When vanadium(III) oxychloride (VOCl) [Pmmn] is calculated with r2SCAN+D3(BJ), the lattice constant a is 3.321 Å, the lattice constant b is 3.750 Å, the lattice constant c is 7.855 Å, the density is 3.477 g/cm³, the mean distance to the nearest neighbour is 2.097 Å and the mean spacing of the layers is 7.855 Å. As measured, it has a = 3.77, b = 3.297, c = 7.907 Å (orthorhombic Pmmn, paramagnetic, 150 K, neutron powder diffraction, on the paper's own axes) and a density of 3.44 g/cm³ (FeOCl type, 298 K, pycnometer).
We ran r²SCAN on a substitutional S impurity at the Te site (S_Te) (next to 1 Ag and 3 Mn) in NaAgMnTe₂ [P3m1] (1 in 12) (remark: not the ground state) and found that its lattice constant a is 4.527 Å, its lattice constant c is 7.662 Å, its mean distance from the doped site to its 4 nearest neighbours is 2.599 Å and its change in volume per atom is -2.119 %.
We ran r²SCAN on a substitutional Cr impurity at the Al site (Cr_Al) in A15 triniobium aluminide (1 in 16) and found that its lattice constant a is 5.178 Å, its mean distance from the doped site to its 12 nearest neighbours is 2.855 Å and its change in volume per atom is -0.326 %.
When a substitutional Sb impurity at the S site (Sb_S) in sulfur trioxide (SO₃) [P2₁/c] (12.5% Sb) is calculated with r2SCAN+D3(BJ), the lattice constant a is 5.972 Å, the lattice constant b is 4.124 Å, the lattice constant c is 9.061 Å, the mean distance from the doped site to its 2 nearest neighbours is 1.848 Å and the change in volume per atom is 1.500 %.
When a substitutional W impurity at the Zr site (W_Zr) in zirconium triselenide (ZrSe₃) [P2₁/m] (1 in 12) is calculated with r2SCAN+rVV10 (remark: doubtful: the k-mesh, or the interpolation on it, may be too coarse), the lattice constant a is 5.329 Å, the lattice constant b is 3.732 Å, the lattice constant c is 9.461 Å, the mean distance from the doped site to its 8 nearest neighbours is 2.658 Å and the change in volume per atom is -3.077 %.
We ran r²SCAN on MoIr₂ [Pnma] and found that its lattice constant a is 4.781 Å, its lattice constant b is 4.377 Å, its lattice constant c is 8.332 Å, its density is 18.30 g/cm³, its mean distance to the nearest neighbour is 2.695 Å and its shortest distance between two atoms is 2.694 Å.
When lanthanum copper oxytelluride (LaCuOTe) [P4/nmm] is calculated with r²SCAN, the lattice constant a is 4.178 Å and the lattice constant c is 9.375 Å. Experiment gives LaCuOTe (P4/nmm) a = 4.181, c = 9.344 Å.
We ran r²SCAN on a substitutional Cd impurity at the Ta site (Cd_Ta) in double perovskite strontium aluminum tantalate (1 in 4) and found that its lattice constant a is 7.833 Å, its mean distance from the doped site to its 6 nearest neighbours is 2.121 Å and its change in volume per atom is 1.774 %.
We ran r²SCAN on Ag₆Cu₅Al [Amm2] and found that its lattice constant a is 8.974 Å, its lattice constant b is 2.793 Å and its lattice constant c is 14.15 Å.
When a substitutional Na impurity at the Sr site (Na_Sr) in SrCaGe [P31m] (1 in 9) is calculated with r²SCAN, the lattice constant a is 8.116 Å, the lattice constant c is 4.781 Å, the mean distance from the doped site to its 15 nearest neighbours is 3.738 Å and the change in volume per atom is -0.890 %.
We ran r²SCAN on a substitutional Bi impurity at the Ge site (Bi_Ge) in Ta₃GeN [Cmcm] (1 in 6) and found that its lattice constant a is 3.304 Å, its lattice constant b is 10.78 Å, its lattice constant c is 8.251 Å, its mean distance from the doped site to its 8 nearest neighbours is 2.876 Å and its change in volume per atom is 2.995 %.
When Ag3CuCo2Sn2 [R-3m] is calculated with PBEsol, the lattice constant a is 4.395 Å and the lattice constant c is 21.92 Å.
We ran r²SCAN on Rb2NaNbOF5 [I4mm] and found that its lattice constant a is 6.130 Å and its lattice constant c is 8.540 Å.
We ran r2SCAN+rVV10 on Bi substituting for W (site 2 of 3) in NbW3Se4Te4 [P3m1] (1 in 9) and found that its lattice constant a is 3.527 Å, its lattice constant c is 27.00 Å, its mean distance from the doped site to its 6 nearest neighbours is 2.930 Å and its change in volume per atom is 3.635 %.
We ran PBEsol on sodium tetrafluoroaluminate (NaAlF₄) [P2₁/m] and found that its lattice constant a is 3.655 Å, its lattice constant b is 5.290 Å and its lattice constant c is 7.738 Å.
When a substitutional P impurity at the S site (P_S) (site 2 of 8) in TiMo₂VS₈ [P3m1] (1 in 24) is calculated with r2SCAN+D3(BJ), the lattice constant a is 3.231 Å, the lattice constant c is 24.25 Å, the mean distance from the doped site to its 3 nearest neighbours is 2.323 Å and the change in volume per atom is 1.075 %.
We ran r²SCAN on Mn₂CoAl [F4̄3m] (remark: doubtful: the run may have ended in a false, metastable or unconverged electronic or spin state) and found that its lattice constant a is 5.908 Å. As measured, it has a = 5.798 Å (polycrystal, powder X-ray diffraction).
We ran r²SCAN on a substitutional Ag impurity at the Cu site (Ag_Cu) (next to 1 Cu, 2 Hf and 4 Te) in Cu₂HfTe₃ [P1̄] (1 in 8) and found that its lattice constant a is 4.111 Å, its lattice constant b is 7.310 Å, its lattice constant c is 10.46 Å, its mean distance from the doped site to its 7 nearest neighbours is 2.859 Å and its change in volume per atom is 1.506 %.
We ran r²SCAN on a substitutional S impurity at the Se site (S_Se) in Al₂GeSe [I4̄2d] (1 in 10) and found that its lattice constant a is 5.702 Å, its lattice constant c is 11.54 Å, its mean distance from the doped site to its 4 nearest neighbours is 2.451 Å and its change in volume per atom is -0.794 %.
We ran r²SCAN on a substitutional Pb impurity at the In site (Pb_In) in MgInAlTe₄ [I4̄] (1 in 5) and found that its lattice constant a is 6.228 Å, its lattice constant c is 12.47 Å, its mean distance from the doped site to its 4 nearest neighbours is 3.014 Å and its change in volume per atom is 0.727 %.
When a substitutional W impurity at the Ta site (W_Ta) in Ba₂TiTaO₆ [Fm3̄m] (1 in 4) is calculated with r²SCAN, the lattice constant a is 8.086 Å, the mean distance from the doped site to its 6 nearest neighbours is 2.006 Å and the change in volume per atom is -0.520 %.
When Br substituting for S (site 3 of 3) in Mg2Pb2S3Se [Pm] (1 in 12) is calculated with r²SCAN, the lattice constant a is 6.846 Å, the lattice constant b is 3.932 Å, the lattice constant c is 7.220 Å, the mean distance from the doped site to its 3 nearest neighbours is 2.740 Å and the change in volume per atom is 1.385 %.
When a substitutional S impurity at the N site (S_N) (site 3 of 4) in Hf₅Zr₂C₃N₄ [Cm] (1 in 12) is calculated with r²SCAN, the lattice constant a is 5.664 Å, the lattice constant b is 3.271 Å, the lattice constant c is 18.85 Å, the mean distance from the doped site to its 6 nearest neighbours is 2.521 Å and the change in volume per atom is 2.267 %.
When a substitutional Mo impurity at the Fe site (Mo_Fe) (site 2 of 3) in Fe₄Co₃NiB₄ [Amm2] (1 in 12) is calculated with PBEsol, the lattice constant a is 7.040 Å, the lattice constant b is 4.188 Å, the lattice constant c is 7.022 Å, the mean distance from the doped site to its 15 nearest neighbours is 2.498 Å and the change in volume per atom is 1.546 %.
When Zr₃PtPd₂Al₃ [P6̄2m] is calculated with r²SCAN, the lattice constant a is 6.865 Å, the lattice constant c is 3.912 Å, the density is 7.931 g/cm³, the mean distance to the nearest neighbour is 2.679 Å and the shortest distance between two atoms is 2.590 Å.
When a substitutional Ga impurity at the B site (Ga_B) in Nb₃B₂ [P4/mbm] (1 in 12) is calculated with r²SCAN, the lattice constant a is 6.270 Å, the lattice constant c is 3.315 Å, the mean distance from the doped site to its nearest neighbour is 2.095 Å and the change in volume per atom is 2.705 %.
We ran r²SCAN on Mg substituting for Sn in MnCo2Sn [Fm-3m] (1 in 8) and found that its lattice constant a is 5.935 Å, its mean distance from the doped site to its 8 nearest neighbours is 2.560 Å and its change in volume per atom is -0.788 %.
We ran r²SCAN on Hf2ZrN [Cmmm] and found that its lattice constant a is 4.861 Å, its lattice constant b is 9.077 Å and its lattice constant c is 3.202 Å.
When a substitutional Ti impurity at the Ga site (Ti_Ga) (site 2 of 2) in Ag₂CdZn₃Ga₂S₈ [P1] (1 in 4) is calculated with HSE06, the lattice constant a is 6.465 Å, the lattice constant b is 6.768 Å, the lattice constant c is 7.932 Å, the mean distance from the doped site to its 4 nearest neighbours is 2.354 Å and the change in volume per atom is 0.731 %.
We ran r²SCAN on In₅P₄As [C2/m] and found that its lattice constant a is 6.760 Å, its lattice constant b is 3.903 Å and its lattice constant c is 16.21 Å.
We ran r²SCAN on a substitutional Bi impurity at the W site (Bi_W) in tungsten digermanide (WGe₂) [I4/mmm] (1 in 9) and found that its lattice constant a is 3.381 Å, its lattice constant c is 8.351 Å, its mean distance from the doped site to its 10 nearest neighbours is 2.891 Å and its change in volume per atom is 5.616 %.
We ran r²SCAN on a substitutional Pb impurity at the Ag site (Pb_Ag) in L12 Pt₃Ag (12.5% Pb) and found that its lattice constant a is 3.987 Å, its mean distance from the doped site to its 12 nearest neighbours is 2.852 Å and its change in volume per atom is 1.113 %.